First-principles data

With HSEsol, we obtain for AlBN2 (P3m1, #156) (+2.25% shear strain between [11-20] and [1-100]) a computed smallest direct gap of 6.389 eV. Calculations on SnAl2ZnO6 (P-3m1, #164) (+0.8% biaxial strain in the (0001) plane) with r2SCAN+D3(BJ) yield a lattice constant a of 3.113 Å, a lattice constant c of 13.26 Å, a density of 4.984 g/cm³, a mean distance to the nearest neighbour of 1.885 Å, a shortest distance from Zn to its first shell of neighbours of 2.112 Å and a longest distance from Zn to its first shell of neighbours of 2.112 Å. With MACE-MPA-0 (machine-learned potential), we obtain for In2Te (R-3m, #166) (at 8 GPa) (remark: without LO-TO splitting) a highest zone-center phonon frequency of 155 cm-1. Calculations on SnThK2Se2S2 (P2/m, #10) with r2SCAN meta-GGA yield a mean distance from Se to its 6 nearest neighbours of 3.112 Å and a mean distance from S to its 6 nearest neighbours of 3.123 Å. Calculations on Ag4Ti3 (I4/mmm, #139) with DFT (PBEsol) yield a net magnetic moment of 0.09 μB/atom. Calculations on SnBe2SiAs4 (I-4, #82) (-1.6% biaxial strain in the (110) plane) with HISS yield a volume of 19.7 Å³/atom. Calculations on HgZnTe2 (Cm) with r2SCAN meta-GGA yield a volume of 31.8 Å³/atom. Calculations on CeLi2CsCl6 (R-3, #148) with DFT (PBEsol) yield a shear modulus (Hill average) of 6.81 GPa, a Young's modulus (Hill average) of 17.69 GPa, a largest spin moment on one atom of 0.973 μB, a Poisson's ratio (Hill average) of 0.299, a longitudinal speed of sound in a polycrystal of 2.996 km/s and a transverse speed of sound in a polycrystal of 1.603 km/s. Calculations on PtI2Br2 (P2/m, #10) with rVV10 yield a formation energy of -0.49 eV/atom. Calculations on Al2B3As3Sb2 (Imm2) (at 16 GPa) with r2SCAN meta-GGA (remark: doubtful: the k-mesh, or the interpolation on it, may be too coarse) yield a lattice constant a of 3.410 Å, a lattice constant b of 3.605 Å, a lattice constant c of 27.02 Å, a density of 5.546 g/cm³, a mean distance to the nearest neighbour of 2.127 Å and a longest distance from Al to its first shell of neighbours of 2.513 Å. Calculations on InKC2O6 (R-3, #148) (+1.6% biaxial strain in the (0001) plane) with r2SCAN meta-GGA yield a lattice constant a of 5.042 Å, a lattice constant c of 18.11 Å, a density of 3.422 g/cm³, a mean distance to the nearest neighbour of 1.519 Å, a shortest distance from K to its first shell of neighbours of 2.731 Å and a longest distance from K to its first shell of neighbours of 2.731 Å. With r2SCAN meta-GGA, we obtain for Co2MgSr3O6 (C2, #5) (remark: not the ground state) a volume of 15.2 Å³/atom. With PET-OMAD-S (machine-learned potential), we obtain for InAl3N4 (Amm2) (-1.5% biaxial strain in the (001) plane) a volume of 11.5 Å³/atom. Calculations on Ba2SbBr (R-3m, #166) with r2SCAN meta-GGA yield a formation energy of -1.85 eV/atom. Calculations on MnCuAs (P4/nmm, #129) (-1% biaxial strain in the (001) plane) with DFT (PBEsol) (remark: not the ground state) yield a net magnetic moment of 0.89 μB/atom. With HSEsol, we obtain for TiNbRu3Ga (Amm2) (+3% uniaxial strain along [001], other dimensions held) a computed band gap of 0.00 eV. With r2SCAN meta-GGA, we obtain for V6GeSi (Pm-3) a density of states within about 0.2 eV of the Fermi level of 1.393 states/eV per atom. With HSE06 hybrid DFT, we obtain for strontium selenide (SrSe) (R3m, #160) a volume of 31.1 Å³/atom. Experimentally, SrSe (Fm-3m) has a volume of 30.23 Å³/atom (diffraction). Calculations on SnPbSc2O6 (R3, #146) (+3% biaxial strain in the (0001) plane) with DFT (PBEsol) yield a lowest optical phonon at the zone centre (negative if imaginary) of 74.15 cm⁻¹. Calculations on AlMoNbTi (P4mm, #99) (+5.4% shear strain between [001] and [110]) with r2SCAN meta-GGA yield a density of states within about 0.2 eV of the Fermi level of 0.450 states/eV per atom, a mean Fermi velocity of 3.012 10⁵ m/s, an energy relative to the unstrained cell of 11.64 meV/atom and a shear stress of 4.183 GPa. With DFT (PBEsol), we obtain for PtVTa2 (P4/mmm, #123) a density of states within about 0.2 eV of the Fermi level of 0.916 states/eV per atom, a mean Fermi velocity of 3.604 10⁵ m/s, a Drude plasma energy (mean over directions) of 5.081 eV, a Drude plasma energy (in the basal plane) of 5.177 eV, a Drude plasma energy (along c) of 4.884 eV and a resistivity times mean free path, ρλ (mean over directions) of 8.239 10⁻¹⁶ Ω m². With r2SCAN meta-GGA, we obtain for Ga3PAsBi (Imm2) a formation energy of -0.25 eV/atom. With r2SCAN meta-GGA, we obtain for AlPt5 (P4/mmm, #123) a volume of 14.9 Å³/atom. Calculations on Y3PTe2 (P-3m1, #164) with DFT-LDA yield a density of states within about 0.2 eV of the Fermi level of 0.477 states/eV per atom.